[DFT (LDA)] Y8Sb3PTe4 in R-3m, neutral Sb antisite on the Y site (Sb_Y) (next to 3 Sb and 3 Te), 32-atom supercell, referenced to the pure elements (remark: doubtful: it includes the strain energy of another functional's geometry): formation energy E_f = 3.27 eV
[DFT-PBEsol] LaCuGa in P31m, Pt substitutional on Cu (Pt_Cu) (next to 3 Ga and 6 La), 1/18 substitution: density of states within about 0.4 eV of the Fermi energy = 0.561 states/eV per atom
[optB88-vdW] Ga4AlAs5 in Imm2, (100) surface, 4.0 Å film (remark: doubtful: it includes the strain energy of another functional's geometry): surface energy σ = 0.65 J/m^2
[DFT-PBEsol] Ruddlesden-Popper Sr2TiO4, Ba substitutional on Sr (Ba_Sr), 1/10 substitution: calculated largest gap near EF = 2.006 eV, calculated HOMO-LUMO energy gap ΔEHL = 2.006 eV [observed: undoped Sr2TiO4 (I4/mmm): band gap = 3.52 eV (powder, 295 K, diffuse reflectance)]